Calculated properties

PBE+D3(BJ) run on Ag5Pb2O6 in P-31m, neutral N interstitial, 26-atom cell, from the pure elements (remark: doubtful: it includes the strain energy of another functional's geometry) finished: E_form = 2.87 eV
DFT (LDA) run on lead zirconium titanium oxide (Pb2ZrTiO6) in P4mm, neutral oxygen-site vacancy (next to 1 Ti), 30-atom cell, μ_i = μ_i(pure element) finished: E_form = 4.85 eV
DFT-PBEsol run on FeSi-type OsSi, (001) facet, film thickness 4.7 Å finished: mean distance to the closest neighbouring atom = 2.423 Å, slab thickness between the outermost nuclei = 3.377 Å, shortest interatomic contact = 2.393 Å
SevenNet-l3i5 (machine-learned potential) run on magnesium zinc cadmium oxide (MgZnCdO3) in Cm finished: mean atomic volume = 13.7 Å³/atom
HSE06@PBE run on Li2SbNbO6 in R-3, (11-20) surface, 10.4 Å film finished: ionization energy = 8.48 eV
DFT-PBEsol run on calcium zinc antimonide (CaZn2Sb2) in P-3m1 finished: unit cell dimension a = 4.418 Å, c-axis length = 7.341 Å, ρ_calc = 5.545 g/cm^3, mean distance to the closest neighbouring atom = 2.775 Å, shortest interatomic contact = 2.676 Å; vs experimental value: a = 4.441, c = 7.464 Å (diffraction)
DFT-PBE run on Pd2Si in P-62m, (10-10) surface, 11.2 Å film (remark: doubtful: it includes the strain energy of another functional's geometry) finished: specific surface energy = 1.44 J/m^2
MACE-MPA-0+D3(BJ) (machine-learned potential) run on Te2GeO6 in P21/c, phosphorus incorporated on the oxygen sublattice (site 2 of 3), sublattice concentration 1/24 finished: substitution energy = 4.85 eV
DFT-PBEsol run on indium gallium sulfide (InGaS2) in Pmn21 finished: computed band gap E_g = 1.20 eV
DFT (LDA) run on Si3CGe2 in I-4m2, (100) facet, film thickness 7.2 Å finished: N(E) within ~0.2 eV of E_F = 0.244 states/eV per atom
DFT-HSE06 run on LiZnPS4 in I-4, tin incorporated on the phosphorus sublattice, sublattice concentration 1/5 finished: computed width of the largest electronic gap close to E_F = 3.784 eV, computed E_gap (HOMO-LUMO) = 0.000 eV, net μ_spin per cell = 0.984 μB, maximum spin magnetic moment on a single atom = 0.091 μB; vs experimental value: undoped LiZnPS4 (I-4): band gap 3.38 eV (powder, optical gap)
PBE+D3 run on gallium selenide (GaSe) in P-6m2, neutral selenium-site vacancy (site 1 of 2), 32-atom cell, Ga-rich growth conditions (remark: doubtful: it includes the strain energy of another functional's geometry) finished: E_form = 1.69 eV
MACE-MPA-0 (machine-learned potential) run on PtCoOSe in R3m (remark: doubtful: it relaxed to a cell whose proportions differ from the given one's by over 8%) finished: softest optical mode frequency at q = 0 (negative if unstable) = 77.09 cm⁻¹
PET-OMat-S (machine-learned potential) run on tin germanide (Sn2Ge3) in Cm, indium incorporated on the germanium sublattice (site 6 of 6), sublattice concentration 1/18 finished: substitution energy = 0.40 eV
DFT-PBE run on Mo3CrN4 in P-6m2 (remark: doubtful) finished: unit cell dimension a = 2.818 Å, c-axis length = 11.18 Å
vdW-DF-cx run on BPC2 in P2221, (110) facet, film thickness 14.3 Å (remark: doubtful: it includes the strain energy of another functional's geometry) finished: specific surface energy = 2.50 J/m^2
DFT (LDA) run on WSeS in C2/m, 2D slab, N = 2 layers finished: computed band gap E_g = 1.33 eV; vs experimental value: WSeS (P3m1): optical gap 1.84 eV (film, 1 layer, photoluminescence band centre)
DFT-PBEsol run on mercury zinc sulfide (HgZn3S4) in Pm, +2% in-plane biaxial strain, (010)-oriented (hexagonal parent {11-20}) finished: computed width of the largest electronic gap close to E_F = 0.892 eV, computed E_gap (HOMO-LUMO) = 0.892 eV
DFT-PBEsol run on lanthanum lutetium tantalum oxide (LaLuTa2O8) in C2, neutral tantalum self-interstitial, 24 atoms per supercell finished: maximum host-atom displacement = 0.335 Å
PET-MAD-S 1.6 (machine-learned potential) run on Al4N3P in P3m1 (remark: without LO-TO splitting) finished: highest-frequency Γ mode without LO–TO splitting = 774 cm⁻¹
DFT-PBEsol run on InGaPAs in P3m1, (11-20) surface, 6.1 Å film finished: computed band gap E_g = 0.98 eV
DFT (LDA) run on cadmium sulfide (CdS) in P63/mmc, (11-20) facet, film thickness 11.5 Å finished: ionization energy = 6.33 eV; vs experimental value: CdS (P63mc): ionisation energy 7.21 eV
DFT-PBEsol run on nickel oxide (NiO) in R-3m, neutral nickel-site vacancy, 28 atoms per supercell finished: computed E_gap (HOMO-LUMO) = 0.000 eV
DFT-PBEsol run on SnGeHf2O6, 2D slab (remark: doubtful) finished: ionization energy = 5.91 eV